10H-silicon carbide (P3m1) was studied in optB86b-vdW, where its mean atomic volume equals 10 A^3/atom. As measured, it has a volume of 10.34 Å³/atom (diffraction).

Within HSE, Pt5Ga (C2/m) is found to have a formation energy from the elements of -0.4 eV/atom.